DFT results

Formula  Space group  System  Method  Remark  Result  measured
rhombohedral Ta₇Rh₆  R-3m, #166  -  MACE-MPA-0 (machine-learned potential)  -  V/N 16.2 Å3/atom  -
monoclinic sodium sulfhydrate  P2₁/m, #11  -  DFT (PBEsol)  -  density ρ 1.871 g cm⁻³; ⟨dNN⟩ 1.774 Å; lattice parameter along the a axis 3.815 Å; b-axis length 4.506 Å; unit cell dimension c 5.869 Å; angle between the a and c axes of the conventional cell 99.50 deg  a = 3.916, b = 4.454, c = 5.938 Å (4 K, neutron powder diffraction, on the paper's own axes); NaHS (R-3m): density 1.79 g/cm³ (given as specific gravity)
orthorhombic W₆CoPtNi₄  Amm2, #38  -3% biaxial strain parallel to (100)  hybrid DFT (HSE06)  -  V/N 12.8 Å3/atom  -
Ag2In2Te3S  C2  -  DFT (r2SCAN)  doubtful: it includes the strain energy of another functional's geometry  E_f -0.41 eV atom⁻¹  -
tetragonal Fe₇Co₅MnNi  P4mm, #99  -  N12  -  magnetization M 2.00 μB/atom  -
Al4As3Sb  R3m  -1% uniaxial strain along [0001]  DFT (r2SCAN)  -  V/N 24.3 Å3/atom  -
trigonal NiTi  P31m, #157  -  TASK  -  degree of spin polarisation around EF 24.98 %; largest on-site spin moment 0.366 Bohr magnetons  -
tetragonal Ag₆CdGa  P4/mmm, #123  -  DFT (PBEsol)  without LO-TO splitting  maximum zone-center phonon frequency (no LO-TO splitting) 170 cm-1  -
cubic tripotassium hexafluoroaluminate  -  starting from the Fm-3m structure  PET-MAD-S 1.6+D3(BJ) (machine-learned potential)  -  V/N 15.3 Å3/atom  -
orthorhombic TaMnNi₅Rh  Pmmm, #47  uniaxially strained by -0.8% along [010]  DFT (PBEsol)  -  V/N 11.8 Å3/atom  -
cubic Cs₂LiYI₆  Fm-3m, #225  uniaxially strained by +1% along [110]  MACE-MPA-0 (machine-learned potential)  -  energy relative to the unstrained structure 0.186 meV per atom; σ (uniaxial, tension positive) 0.132 GPa  -
monoclinic InGaAl₄Sb₄P₂  Cm, #8  -  mTASK  -  optical absorption threshold at 10 per micron 3.017 eV; reflectance R at λ = 589 nm 26.00 %; refractive index at 589 nm 3.077; extinction coefficient κ (λ = 589 nm) 0.096; refractive index at 193 nm 1.612; extinction coefficient κ (λ = 193 nm) 2.799  -
Y2AuAg3  P4mm  -  DFT (PBEsol)  -  E_f -0.49 eV atom⁻¹  -
monoclinic iron(II) diphosphate  P2₁/c, #14  -  DFT (r2SCAN)  -  magnetization M 0.73 μB/atom  -
monoclinic PbGe₇SeTe₇  Cm, #8  uniaxially strained by -3% along [100]  DFT (PBEsol)  -  V/N 26.6 Å3/atom  -
monoclinic CaWS₄  P2/c, #13  -  PET-MAD-S 1.6 (machine-learned potential)  without LO-TO splitting  maximum zone-center phonon frequency (no LO-TO splitting) 469 cm-1  -